Computed values

| formula | space group | system | functional | remark | result | experimental value |
|---|---|---|---|---|---|---|
| TiN | - | (001) slab, 10.6 Å thick film | GGA-PBEsol | doubtful: it includes the strain energy of another functional's geometry | surface energy 1.51 J/m² | - |
| WMoSe$_4$ | Pmmn | 2D slab, layer count 1 | HSE06@PBE | - | calculated band gap 2.05 eV | Mo0.5W0.5Se2 (monolayer, P63/mmc): optical gap 1.57 eV (monolayer, 300 K, photoluminescence) |
| ZrTiSi$_4$ | F222 | V$_\text{Zr}^{×}$ center, 36-atom simulation cell, with respect to the elemental phases | GGA-PBE | - | formation energy 3.85 eV | - |
| Co | Fm-3m | (111) slab, 10.2 Å thick film | revPBE | - | work function 4.89 eV | Co (fcc, Fm-3m): work function 5 eV |
| Sb$_2$InP$_3$ | P-6m2 | (11-20) slab, 4.6 Å thick film | GGA-PBEsol | doubtful | density of states within about 0.2 eV of the Fermi level 0.506 states/eV per atom | - |
| Pb$_2$SSe | C2/m | Al$_\text{Pb}$ center (next to 2 S and 4 Se), with 12.5% aluminum | r²SCAN | - | lattice constant a 14.00 Å; lattice constant b 4.220 Å; lattice constant c 7.385 Å; mean distance from the doped site to its 6 nearest neighbours 2.629 Å; change in volume per atom -4.024 % | - |
| RuNiAgAl$_2$ | I4mm | (110) slab, 8.4 Å thick film | GGA-PBEsol | - | surface energy 1.90 J/m² | - |
| Co$_3$ZnSi$_5$ | P3m1 | - | WC | - | density of states within about 0.2 eV of the Fermi level 0.487 states/eV per atom | - |
| Ga$_2$AlNAs$_2$ | Imm2 | (100) slab, 5.6 Å thick film | GGA-PBEsol | - | mean distance to the nearest neighbour 2.175 Å; distance between the film's outermost nuclei 4.569 Å; shortest distance between two atoms 1.859 Å | - |
| L12 LaPd$_3$ | - | (111) slab, 7.2 Å thick film | r²SCAN | - | density of states within about 0.2 eV of the Fermi level 0.417 states/eV per atom | - |
| CoNi$_3$Si$_8$ | Cmmm | V$_\text{Si}^{×}$ center (next to 2 Co, 2 Ni and 6 Si), 24-atom host supercell | r²SCAN | - | density of states within about 0.4 eV of the Fermi level 0.243 states/eV per atom | - |
| Pt2CuAl6 | P-3m1 | neutral Al vacancy (next to 6 Al and 4 Pt), 36-atom cell, from the pure elements | optB88-vdW | doubtful: it includes the strain energy of another functional's geometry | formation energy 2.29 eV | - |
| NbTi$_3$Si$_4$ | Pmmm | Si$_\text{Ti}^{×}$ center (site 2 of 3), 32-atom host supercell | GGA-PBEsol | - | density of states within about 0.4 eV of the Fermi level 0.569 states/eV per atom | - |
| GeSi$_2$N$_4$ | P2$_1$/m | Si$_\text{Ge}^{×}$ center, 28-atom host supercell | HSE03 | - | calculated widest gap near the Fermi level 4.831 eV; calculated gap between filled and empty levels 4.831 eV | - |
| NaBiS2 | R-3m | (11-20) surface, 6.1 Å film | revPBE | - | electron affinity 3.83 eV | - |
| rutile SnO$_2$ | - | (100) slab, 4.8 Å thick film | revPBE | - | electron affinity 5.79 eV | SnO2 (P42/mnm): electron affinity 4.8 eV |